DFT results

Calculations on stannite Cu2HgSnSe4 with DFT-PBEsol yield a volume of 24.1 Å³/atom. Experiment gives it a volume of 24.25 Å³/atom (diffraction).
Calculations on Sr4GeTeI2 [P2/m] (-3% uniaxial strain along [100]) with PET-OMAD-S (machine-learned potential) yield an energy relative to the unstrained cell of 3.711 meV/atom and a uniaxial stress, positive in tension of -1.063 GPa.
With PET-OMAD-S (machine-learned potential), we obtain for Hf2PdN [R3m] an elastic constant C44 of 58.67 GPa, a Poisson's ratio (Hill average) of 0.330, a longitudinal speed of sound in a polycrystal of 4.477 km/s, a transverse speed of sound in a polycrystal of 2.255 km/s and an elastic Debye temperature of 306.8 K.
Calculations on Ta2AuZn [P4/mmm] with DFT-r2SCAN (remark: doubtful) yield a resistivity from phonons at 300 K (in the basal plane) of 14.57 μΩ cm and an electrons' mean free path at 300 K of 7.623 nm.
With DFT-PBEsol, we obtain for Si2GeSn [P3m1] (-2% biaxial strain in the (10-10) plane) a density of states within about 0.2 eV of the Fermi level of 0.149 states/eV per atom, an energy relative to the unstrained cell of 8.663 meV/atom and a mean in-plane stress, positive in tension of -2.978 GPa.
With DFT-PBEsol, we obtain for SnPtTe4 [Imma] a density of states within about 0.4 eV of the Fermi level of 0.476 states/eV per atom, a shear modulus (Hill average) of 13.12 GPa, a Young's modulus (Hill average) of 33.32 GPa, a Poisson's ratio (Hill average) of 0.270, a longitudinal speed of sound in a polycrystal of 2.353 km/s and a transverse speed of sound in a polycrystal of 1.320 km/s.
Calculations on W5TaN6 [P3m1] with DFT-HSE06 yield a volume of 11.8 Å³/atom.
Calculations on MgZr3Au2NiAl2 [Amm2] with PET-OMat-S (machine-learned potential) yield a shear modulus (Hill average) of 41.31 GPa, a Young's modulus (Hill average) of 110.8 GPa, a Poisson's ratio (Hill average) of 0.341, a longitudinal speed of sound in a polycrystal of 4.598 km/s, a transverse speed of sound in a polycrystal of 2.259 km/s and an elastic Debye temperature of 286.4 K.